crystal, space group, system, method, remark, result, measured
InCuOTe, Pmm2, at 1 GPa, RPBE+D3, -, DOS within ~0.2 eV of EF 0.306 states/eV per atom; average band velocity magnitude at EF 4.005 10⁵ m/s, -
Sr2Mn2O5, P4/mmm, spins ferromagnetic, GGA-PBE, -, DOS within ~0.2 eV of EF 0.149 states/eV per atom; DOS spin polarization near EF 41.25 %; largest local magnetic moment (spin contribution) 3.289 μ_B, "Sr2Mn2O5 (Pbam): ordered moment 3.44 μB (for Mn, 20 K, neutron powder diffraction)"
RbAu5, P6/mmm, on the lattice of BaAu5, DFT-LDA, -, DOS within ~0.2 eV of EF 0.203 states/eV per atom, -
TiTaNbN3, #44, uniaxial [010] strain of -0.5%, GGA-PBEsol, -, DOS within ~0.2 eV of EF 0.397 states/eV per atom; strain-induced change in total energy 0.556 meV per atom; stress along the uniaxial loading direction (positive for tension) -3.476 GPa, -
CSi7, Amm2, -1.2% biaxial strain in the (100) plane, GFN1-xTB (tight binding), -, DOS within ~0.2 eV of EF 0.154 states/eV per atom; strain-induced change in total energy 3.580 meV per atom; direction-averaged in-plane stress σip (positive for tension) -2.460 GPa, -
Ru2RhCo, #10, shear strain of +2.25% between the [100] and [010] directions, GGA-PBE, -, DOS within ~0.2 eV of EF 1.274 states/eV per atom; average band velocity magnitude at EF 4.211 10⁵ m/s; strain-induced change in total energy 3.805 meV per atom; shear stress τ 4.019 GPa, -
HfVCN, R3m, -, DFT-LDA, -, DOS within ~0.2 eV of EF 0.429 states/eV per atom; average band velocity magnitude at EF 4.162 10⁵ m/s, -
TiSnS3Te, #156, (0001)-plane biaxial strain: -0.5%, LAK, doubtful, DOS within ~0.2 eV of EF 0.153 states/eV per atom, -
PtSnO2, #166, with the lattice vectors of PtCoO2, r²SCAN, -, DOS within ~0.2 eV of EF 0.313 states/eV per atom; average band velocity magnitude at EF 5.351 10⁵ m/s, -
In2AgSn, #164, with the lattice vectors of In2CuSn, GGA-PBE, -, DOS within ~0.2 eV of EF 0.404 states/eV per atom, -
PdPt3Te4, Cm, -1% biaxial strain in the (010) plane, PBE+D3(BJ), -, DOS within ~0.2 eV of EF 0.509 states/eV per atom; strain-induced change in total energy 1.489 meV per atom; direction-averaged in-plane stress σip (positive for tension) -1.155 GPa, -
IrPt3Ge2Si2, #6, -, LDA (VWN), -, DOS within ~0.2 eV of EF 0.286 states/eV per atom, -